Simulation summary

Q: What does r2SCAN+U give for TiCrMnO4 (P41, no. 76)?
A: The volume is 11 Å³/atom.

Q: What does DFT-PBE give for AlSc2Ge2 (P4/mbm, no. 127)?
A: The volume is 18 Å³/atom.

In experiments on SrFe0.5Co0.5O3 (alloy, Pm-3m), the saturation moment per atom is 0.604 μB.
Q: What does r2SCAN+U give for FeCoSr2O6 (P42/mnm, no. 136)?
A: The largest atomic moment is 3.33 μB, the magnetisation is 0.72 T, the size of the spin polarisation at Fermi level is 42 % and the lead of parallel spins over the best other order is 36 meV per magnetic atom.

In the lab, NbSe2Cl2 (P-1) shows a volume of 23.68 Å³/atom (diffraction).
Task: estimate the DFT-PBE result for NbSe2Cl2 (P-1, no. 2).
Answer: volume 28 Å³/atom

Q: What does DFT-r2SCAN give for W2ThYN6 (I-42m, no. 121)?
A: The volume is 12 Å³/atom.

Task: estimate the r2SCAN+U result for V3AlNaO8 (Cm, no. 8).
Answer: energy of formation -2.6 eV/atom

Q: What does r2SCAN+U give for ReNiLaO6 (P21/m, no. 11)?
A: The density is 6.87 g/cm³ and the energy above competing phases is -13 meV/atom.

Task: estimate the DFT-HSE06 result for K3BP2 (C2/c).
Answer: theoretical band gap 2.4 eV

Task: estimate the r2SCANh result for Zr2HfO6 (C2/m, no. 12).
Answer: theoretical band gap 4.8 eV

Experimentally, GaLiSi2O6 (P21/c) has a volume of 10.04 Å³/atom (175 K, diffraction).
Task: estimate the DFT-r2SCAN result for GaLiSi2O6 (C2, no. 5).
Answer: volume 13 Å³/atom

Q: What does DFT-r2SCAN give for NaLu(SO4)2 (P21/m)?
A: The theoretical band gap is 6.6 eV.

Experimentally, FeMn2SbO6 (ilmenite type, R-3) has a density of 5.63 g/cm³.
Q: What does r2SCAN+U give for FeMn2SbO6 (R3, no. 146)?
A: The density is 5.58 g/cm³ and the energy above competing phases is -22 meV/atom.

Q: What does DFT-r2SCAN give for GdNi4As2 (P42/mnm)?
A: The net moment is 0.0 μB/atom.

In experiments on VAgO3 (C2/c), the volume is 14.08 Å³/atom (diffraction).
Q: What does DFT-PBE give for VAgO3 (I-4, no. 82)?
A: The volume is 22 Å³/atom.

Q: What does r2SCAN+D4 give for Li4SbS2Br3 (P21/m, no. 11)?
A: The theoretical band gap is 2.1 eV.

Q: What does PBE0 give for Ba4Mg3(CO3)6(C2O4) (C2)?
A: The volume is 13 Å³/atom.

Q: What does DFT-HSE06 give for W2AlRbO8 (P-3m1, no. 164)?
A: The theoretical least direct gap is 6.31 eV.

Q: What does DFT-r2SCAN give for CrO2·H2O (P1, no. 1)?
A: The energy of formation is -1.5 eV/atom.

Q: What does DFT-r2SCAN give for CoUGe (Pnma, no. 62)?
A: The volume is 18 Å³/atom.

Experimentally, Fe3O4 (Fd-3m) has a volume of 10.57 Å³/atom (diffraction).
Q: What does DFT-PBE give for magnetite (Fe3O4) (Fd-3m)?
A: The volume is 11 Å³/atom.

Q: What does DFT-r2SCAN give for U3Si2B4 (Cmmm, no. 65)?
A: The largest atomic moment is 1.35 μB, the magnetisation is 0.00 T, the size of the spin polarisation at Fermi level is 0.0 % and the lead of parallel spins over the best other order is -9.3 meV per magnetic atom.

Q: What does DFT-r2SCAN give for CuCs5Sb2 (R-3m, no. 166)?
A: The volume is 45 Å³/atom.

Experimentally, Cr2CoO4 (Fd-3m) has a formation enthalpy of -342.1 kcal/mol, or -2.119 eV/atom (298 K).
Task: estimate the DFT-r2SCAN result for spinel Cr2CoO4 (Fd-3m, no. 227).
Answer: energy of formation -2.1 eV/atom

Q: What does r2SCAN+U+rVV10 give for TiIBr2 (C2/m, no. 12)?
A: The density is 4.40 g/cm³ and the energy above competing phases is 8 meV/atom.

Task: estimate the DFT-r2SCAN result for Tl3LuI6 (C2).
Answer: energy of formation -1.1 eV/atom

Measurements on TiN (Fm-3m) find a formation enthalpy of -337.6 kJ/mol (osbornite, 298 K).
Task: estimate the the RPA on formation and cohesion (on PBEsol's orbitals) result for TiN (remark: from hcp Ti).
Answer: formation energy by the RPA -1.73 eV per atom

Task: estimate the DFT-PBE result for VP2O7 (P21/m, no. 11).
Answer: net moment 0.1 μB/atom

Q: What does DFT-r2SCAN give for HfNiN2 (P4/mmm, no. 123)?
A: The theoretical band gap is 0.0 eV.

Q: What does DFT-PBE give for PrRe4Si2 (Pnnm)?
A: The volume is 17 Å³/atom.

Q: What does DFT-HSE06 give for anti-K2NiF4-type K4OBr2?
A: The theoretical least direct gap is 2.20 eV.

Q: What does DFT-r2SCAN give for Cs3Rb(O2)2 (C2)?
A: The net moment is 0.0 μB/atom.

Q: What does DFT-r2SCAN give for Be3TiSc2 (P63/mmc, no. 194)?
A: The density is 3.08 g/cm³, the energy above competing phases is 189 meV/atom, the cohesive energy is 4.00 eV/atom and the states at Fermi level is 0.86 per eV per atom.